DFT results

* CoSn4 [Ccce]: MACE-MPA-0 (machine-learned potential) average volume per atom 22.6 Å³ per atom
* Nb3W2V [P4/mmm]: DFT-PBEsol average volume per atom 16.1 Å³ per atom
* ordered Ga0.4Al0.2In0.4As [R3m]: r²SCAN+SOC average volume per atom 25.0 Å³ per atom
* SrMgAg2Si2 [P-3m1]: HSEsol average volume per atom 20.2 Å³ per atom
* ordered Sc0.5Ga0.25Al0.25N [P2/m], +2% uniaxial strain along [100]: DFT-r2SCAN average volume per atom 10.3 Å³ per atom
* MgLa2GeO6 [R-3], +2% uniaxial strain along [11-20]: PET-OMAD-S (machine-learned potential) average volume per atom 12.0 Å³ per atom
* half-Heusler TiPtSn [F-43m]: DFT (LDA) average volume per atom 19.0 Å³ per atom; vs observed: volume = 19.48 Å³/atom (diffraction)
* ordered TiS0.5Se1.5 [Pm]: rVV10 average volume per atom 21.8 Å³ per atom